Q: What does DFT-PBEsol give for trigonal HfZr3Pt2N2 (No. 156)?
A: The enthalpy of formation is -1.3 eV atom⁻¹.

Q: What does DFT-PBEsol give for cubic AgPtCu4 (No. 216)?
A: The free-carrier plasma energy averaged over all directions is 5.820 eV, the ⟨ρλ⟩ (orientational average) is 10.14 10⁻¹⁶ Ω m², the VRH Poisson's ratio is 0.347, the longitudinal acoustic velocity (polycrystalline average) is 4.582 km s⁻¹, the isotropic aggregate VS is 2.216 km s⁻¹ and the Debye temperature from elastic constants is 317.1 K.

Task: estimate the DFT-PBEsol result for full-Heusler MnCo2Si (+1.5% (110) biaxial strain).
Answer: average volume per atom 11 Å^3/atom
In experiments on unstrained MnCo2Si (Fm-3m), the volume is 11.09 Å³/atom (diffraction).

Task: estimate the WC result for tetragonal K2SrSnS4 (No. 121) (-1.5% (001) biaxial strain).
Answer: calculated band-gap energy 2.3 eV

Q: What does HISS give for Zr2TaC2N (I4/mmm)?
A: The DOS within ~0.2 eV of EF is 0.198 states/eV per atom.

Q: What does DFT (LDA) give for InAl3SbAs3 (P3m1)?
A: The enthalpy of formation is -0.3 eV atom⁻¹.

Task: estimate the HISS result for AlB2-type ZrB2.
Answer: average volume per atom 10 Å^3/atom
As measured, it has a volume of 10.18 Å³/atom (diffraction).

Task: estimate the MACE-MPA-0 (machine-learned potential) result for monoclinic PbSi5 (No. 12) (remark: without LO-TO splitting).
Answer: maximum zone-center phonon frequency (no LO-TO splitting) 421 cm-1

Task: estimate the PET-OMat-S (machine-learned potential) result for tetragonal RbKCa2P2 (No. 99).
Answer: isotropic shear modulus μ (Hill approximation) 10.30 GPa, aggregate Young's modulus Y (VRH) 26.92 GPa, c11 46.92 GPa, c12 5.52 GPa, c13 16.48 GPa and c33 38.55 GPa

Q: What does PET-OMAD-S (machine-learned potential) give for cristobalite-type BPO4 (pressurized to 4 GPa) (remark: without LO-TO splitting)?
A: The maximum zone-center phonon frequency (no LO-TO splitting) is 1081 cm-1.

Task: estimate the DFT-PBEsol result for NaLiIn2Se4 (I-4) (on the lattice of NaLiGa2Se4) (remark: without LO-TO splitting).
Answer: maximum zone-center phonon frequency (no LO-TO splitting) 384 cm-1

Q: What does DFT-PBEsol give for tetragonal Pt5Al (No. 123)?
A: The average volume per atom is 15 Å^3/atom.

Q: What does HSE06+D3(BJ) give for Al2Se5 (C2/m) (-3% uniaxial strain along [010])?
A: The softest optical mode frequency at q = 0 (negative if unstable) is -74.46 cm-1.

Q: What does DFT-r2SCAN give for CsRbAsBr5 (Imm2)?
A: The mean nearest-neighbour (NN) distance of rubidium for a coordination number of 10 is 3.778 Å.

Q: What does DFT-r2SCAN give for orthorhombic Cs2Li4AsSb (No. 25)?
A: The conduction-band effective mass is 0.27 mₑ.

Q: What does MACE-MPA-0 (machine-learned potential) give for hexagonal TaTi2C (No. 194)?
A: The average volume per atom is 14 Å^3/atom.

Task: estimate the DFT-HSE06 result for rhombohedral Cd3ZnSe4 (No. 160).
Answer: calculated band-gap energy 1.6 eV

Task: estimate the PET-OMat-S (machine-learned potential) result for BaSi (Pnma).
Answer: enthalpy of formation -0.4 eV atom⁻¹
Experiment gives BaSi (Cmcm) a formation enthalpy of -100 kJ/mol (give or take 0.03, by Knudsen effusion).

Task: estimate the DFT-r2SCAN result for cubic TiPdCuIn (No. 216).
Answer: average volume per atom 16 Å^3/atom

Q: What does DFT-PBEsol give for cubic Cs2HgTe (No. 225)?
A: The softest optical mode frequency at q = 0 (negative if unstable) is 29.84 cm-1.

Task: estimate the DFT-PBEsol result for orthorhombic CdZn2S2Se (No. 36) (remark: without LO-TO splitting).
Answer: maximum zone-center phonon frequency (no LO-TO splitting) 324 cm-1

Q: What does r2SCAN+SOC give for tetragonal Pd5In2Cu (No. 139)?
A: The average volume per atom is 16 Å^3/atom.

Task: estimate the HISS result for tetragonal AuGaSiSe4 (No. 82).
Answer: calculated band-gap energy 2.5 eV

Q: What does DFT-r2SCAN give for trigonal Cd2SnSSe2 (No. 156) (keeping the Cd2ZnSSe2 lattice)?
A: The mean nearest-neighbour (NN) spacing is 2.521 Å and the average nearest-neighbor distance at the 4-coordinate Sn site is 2.742 Å.

Q: What does DFT-r2SCAN give for trigonal Sr3AsP (No. 156) (remark: doubtful: it relaxed to a cell whose proportions differ from the given one's by over 8%)?
A: The enthalpy of mixing ΔH_mix from the P-3m1 end members Sr3P2 and Sr3As2 is 1.878 meV atom⁻¹.

Q: What does WC give for tetragonal WCu4Al3 (No. 139)?
A: The DOS within ~0.2 eV of EF is 0.314 states/eV per atom.

Q: What does r2SCAN+SOC give for monoclinic TaW2Ti (No. 6)?
A: The calculated band-gap energy is 0.0 eV.

Q: What does DFT-PBEsol give for orthorhombic TaNb2Cr2Mo (No. 65) (+2.4% (010) biaxial strain, out-of-plane dimension fixed)?
A: The softest optical mode frequency at q = 0 (negative if unstable) is 58.43 cm-1.

Q: What does DFT-PBEsol give for orthorhombic CsNaS2 (No. 44)?
A: The static k value is 6.

Task: estimate the vdW-DF-cx result for orthorhombic MgSiN2 (Pna21) (-1.2% uniaxial strain along [100]).
Answer: calculated direct band gap 4.750 eV
When MgSiN2 (Pna21) is measured, the smallest direct gap is 6.35 eV (film, optical transmittance).

Q: What does DFT-r2SCAN give for trigonal Mg2Cd2SSe3 (No. 156)?
A: The conduction-band effective mass is 0.18 mₑ.

Q: What does DFT-r2SCAN give for B19 VPt (No. 51)?
A: The lattice parameter along the a axis is 4.376 Å, the b-axis lattice constant is 2.681 Å, the unit-cell edge length c is 4.778 Å, the ρ_calc is 14.57 g cm⁻³, the mean nearest-neighbour (NN) spacing is 2.664 Å and the shortest bond length from Pt to its first coordination sphere is 2.664 Å.
In the lab, it shows a = 4.42 Å (on the paper's own axes).